DFT results

compound  symmetry  system  method  remark  calculated electronic band gap [eV]  expt.
Mo-Co-Ni compound MoCo₂Ni  Pmm2  -  RPBE  -  0.0  -
Sr-Ca-Cd-Bi compound SrCaCd₄Bi₄  P2/m  biaxial ε∥ = +1.5%, (001) plane  PBE+D3(BJ)  -  0.0  -
cubic VFeSb  -  -  HSE03  -  1.3  -
CdMnTe₂ (cadmium manganese telluride)  Cm  -  HSE03  doubtful: the step to a band edge, which was taken from another method's bands, may not hold here  2.1  CdMnTe2 (alloy, F-43m): band gap 2.2 eV (293 K, optical absorption edge)
In₂Al₅Sb₇ (indium aluminum antimonide)  I-4m2  -  HSE06  -  1.6  -
Sr₂TiMnO₆ (strontium titanium manganese oxide)  P4/mmm  under uniaxial strain of +2% in the [100] direction  GGA-PBEsol  not the ground state  0.0  -
Gd2Co7-type La₂Ni₇  -  biaxial ε∥ = +2%, (0001) plane  GGA-PBEsol  -  0.0  -
BaAgBi  P63/mmc  -  GGA-PBEsol  -  0.0  -
GeSi₅N₈  Pm  biaxial ε∥ = -1.6%, (010) plane  HSE06@PBE  -  5.5  -
Mo4Co3  R3  at 10 GPa  LAK  -  0.0  -
Nb3CN2  Immm  -  rev-vdW-DF2  -  0.0  -
BaCaMoWO₈  I-4  -  HSE06  -  5.3  -
Tl₄TiSnF₁₂ (thallium titanium tin fluoride)  P-3m1  -  LDA  -  3.6  -
InSe (indium selenide)  -  ultrathin sheet, in-plane εxx = εyy = -1.5%  HSE06@PBE  -  2.7  -
Al-Co-Cu compound Al₂CoCu  P4/mmm  cell parameters taken from Ti₂CoCu  GGA-PBE  -  0.0  -
HfSnS2Se2  P3m1  -  HSE06@PBE  -  0.9  -
Hf4AuCu  C2/m  -3% biaxial strain in the (001) plane, other dimensions held  PBEsol+SOC  -  0.0  -
ScYN₂ (scandium yttrium nitride)  P4/mmm  -  r²SCAN  -  0.4  -
GeSiO4  Cmmm  at 4 GPa  GLLB-SC  -  5.2  -
In₂GaP₃ (indium gallium phosphide)  P3m1  -  GGA-PBEsol  -  0.4  -
GeSi₃O₈  C2  -  HSE06  -  6.7  -
GaScN₂ (gallium scandium nitride)  P3m1  cell parameters taken from GaAlN₂  HSE06  -  4.5  -
SiGe  I-4m2  -  LDA  -  0.4  Si0.5Ge0.5 (alloy, amorphous): optical gap 1.45 eV (film, hydrogenated a-Si,Ge:H, about 50 at.% Ge, glow discharge, Tauc plot)
Ta₃W₂C₅ (tantalum tungsten carbide)  I4/mmm  biaxial ε∥ = +1.6%, (001) plane  GGA-PBEsol  -  0.0  -